[r2SCAN+rVV10] Mo12Ru6SnSe24 (P-1): magnetic moment = 0.00 μB/atom
[PBEsol] SiO2: α-quartz with 1 N and 3 H added, in charge state +1, structure a430e7: E − E_start = -6.30 eV
[r²SCAN] rubidium aluminum molybdate (C2/m): theoretical density = 3.53 g/cm^3, energy above the convex hull of competing phases = -18 meV atom⁻¹, cohesive energy per atom = 5.63 eV per atom
[r²SCAN] Mg12Pr (I4/mmm): atomic volume = 23.8 Å^3/atom; vs measured: volume 24.59 Å³/atom (diffraction)
[HSE (32% exact exchange)] +2%-strained Al22Ga26N48 containing Sn as an impurity: energy above the strain-free binary end members = 16 meV per cation
[r2SCAN] SnSe containing 10^20.42 Na atoms/cm³, grown at 450 °C and anion richness 1 (0 = anion-poor, 1 = anion-rich): log10 of the hole concentration in cm⁻³ = 20.42, acceptor ionisation energy = 0.00104 eV, log10(compensating charge concentration [cm^-3]) = 16.17, supersaturation of the dopant = 0.0592 eV
[r²SCAN] ZnIr2Ni (I-4m2): ΔH_f = -0.07 eV per atom
[r²SCAN] Be3HCO3(OH) (P1): r2SCAN electronic dielectric constant = 2.92
[PBEsol] Si: the Si(001) surface with 1 N, 1 O and 1 Si added, structure 10b2c8: E − E_start = 0.22 eV
[r²SCAN] Pt3ScB (Cmm2): theoretical density = 14.41 g/cm^3, energy above the convex hull of competing phases = 13 meV atom⁻¹, cohesive energy per atom = 6.33 eV per atom, Fermi-level density of states = 0.28 per eV per atom
[GGA-PBE] In3Pt (P42/mnm): theoretical density = 8.98 g/cm^3, energy above the convex hull of competing phases = 148 meV atom⁻¹, cohesive energy per atom = 3.33 eV per atom, Fermi-level density of states = 0.44 per eV per atom
[the study of a defect (r2SCAN, against HSE06's band edges, with one trapped carrier's self-interaction removed)] AlSi38BC38N2 (Pm), point defect Sc_{Si}: classical barrier for nonradiative carrier capture = 4.74 eV, acceptor-related emission peak energy = 2.09 eV, defect formation energy for a midgap Fermi level, minimized over the allowed atomic chemical potentials = 2.65 eV